Crystal; Symmetry; System; Method; Remark; Result; measured
LiY; P-3; -; DFT (r2SCAN); the magnetic order is undecided; magnetic moment per atom 0.32 μB/atom; -
Si2Te3; R-3; -; rev-vdW-DF2; -; mean atomic volume 32.7 Å³ per atom; -
CoNi; P-3m1; -; DFT (r2SCAN); -; "maximum magnetic moment on an individual atom 1.96 μB; saturation magnetization 1.40 T; abs(P(E_F)) 72 %; E(lowest non-FM order) − E(FM) 16 meV per magnetic atom"; CoNi (alloy, Fm-3m): ordered moment 1.8 μB (for Co, neutron diffuse scattering), saturation moment per atom 1.235 μB (magnetic induction)
Y2Ni2S5; Cmcm; -; r2SCAN+rVV10; -; magnetic moment per atom 0.00 μB/atom; -
GeMoO4; P-1; (-221) surface; DFT (r2SCAN); -; surface energy 1.45 J/m²; -
ordered Hg0.5Zn0.5Se; R3m; -; hybrid DFT (HSE06); -; calculated smallest direct gap 0.76 eV; -
Sc2W3N6; P63/mcm; -; DFT (r2SCAN); -; enthalpy of formation -1.31 eV/atom; -
Ni2Cu3Bi3; P3; -; r2SCAN+rVV10; -; "maximum magnetic moment on an individual atom 0.83 μB; abs(P(E_F)) 42 %"; -
PNO5; P-1; -; r2SCAN+rVV10; -; enthalpy of formation -1.17 eV/atom; -
Co2Hf2NbN5; P1; -; DFT (r2SCAN); -; magnetic moment per atom 0.00 μB/atom; -
V7O8; I-42m; element: Li; derived from the filling of voids (a learned potential's choice of filling); -; interstitial lithium storage capacity 55 mAh/g; -
K2Na2VMo3O12; Cc; -; DFT (r2SCAN); -; K_0 49 GPa; -
Y5Ni2; C2/c; (3 1 2) surface, non-spin-polarized; DFT (r2SCAN); -; work function 3.08 eV; -
CoAgSnGe2; Pmmn; -; DFT (r2SCAN); -; "calculated density 8.14 g cm⁻³; decomposition energy (negative if stable) 92 meV atom⁻¹; E_coh per atom 3.67 eV/atom; density of states at the Fermi energy 0.40 per eV per atom"; -
Co5GaB2; Immm; -; DFT (r2SCAN); -; "maximum magnetic moment on an individual atom 1.81 μB; saturation magnetization 0.89 T; abs(P(E_F)) 35 %; E(lowest non-FM order) − E(FM) 11 meV per magnetic atom"; -
In2O; P6222; -; DFT (r2SCAN); -; enthalpy of formation -0.92 eV/atom; -
SnNbF6; C2/m; -; r2SCAN+rVV10; -; calculated band gap 2.67 eV; -
CoPtGa2Te6; P21/m; -; r2SCAN+rVV10; -; enthalpy of formation -0.34 eV/atom; -
Mo5O14Cl2; P2_1; -; r2SCAN+rVV10; -; magnetic moment per atom 0.00 μB/atom; -
Fe21Ga9O40; C2; -; r2SCAN+U; the magnetic order is undecided; "maximum magnetic moment on an individual atom 4.00 μB; saturation magnetization 1.33 T; E(lowest non-FM order) − E(FM) -29 meV per magnetic atom"; Ga0.9Fe2.1O4 (Fd-3m): saturation moment per atom 0.4371 μB (nanostructure, 4.2 K, magnetometry extrapolated to infinite field)
TaCN3; Cmc2_1; -; r2SCAN+rVV10; -; calculated smallest direct gap 0.79 eV; -
Ba2Fe2O5 (dibarium ferrite); Ama2; -; hybrid DFT (HSE06); -; enthalpy of formation -2.25 eV/atom; -
FeCoAl3; P4mm; -; DFT (r2SCAN); -; "calculated density 5.38 g cm⁻³; decomposition energy (negative if stable) 22 meV atom⁻¹; E_coh per atom 4.38 eV/atom; density of states at the Fermi energy 0.18 per eV per atom"; -
CoHfS3; P-3m1; -; r2SCAN+rVV10; -; "maximum magnetic moment on an individual atom 1.78 μB; saturation magnetization 0.00 T; E(lowest non-FM order) − E(FM) -117 meV per magnetic atom"; -
CeSiC2; I-42d; -; hybrid DFT (HSE06); -; enthalpy of formation 0.08 eV/atom; -
ZrMnP2S; I4/mmm; -; r2SCAN+rVV10; -; enthalpy of formation -0.99 eV/atom; -
CrHfF6; I4/mmm; (1 1 0) surface; DFT (r2SCAN); -; surface energy 0.36 J/m²; -
CaFeRuO4; P21/c; -; r2SCAN+U; -; "calculated density 5.71 g cm⁻³; decomposition energy (negative if stable) 57 meV atom⁻¹"; -
Be7B2C3; R3m; -; r2SCANh; -; "calculated smallest direct gap 3.42 eV; calculated density 2.49 g cm⁻³"; -
SrFe2S4; I422; -; DFT (r2SCAN); -; "largest altermagnetic band splitting 0.10 eV; average altermagnetic spin splitting 0.019 eV; stabilization energy of the best altermagnetic state over the best non-altermagnetic state 16.8 meV per magnetic atom"; -
rocksalt calcium monotelluride; Fm-3m; (1 0 0) surface; DFT (r2SCAN); -; IP 4.87 eV; -
Ba2La4Al3Ti2WO18; P1; -; hybrid DFT (HSE06); -; "calculated smallest direct gap 1.31 eV; calculated density 6.87 g cm⁻³; decomposition energy (negative if stable) 103 meV atom⁻¹"; -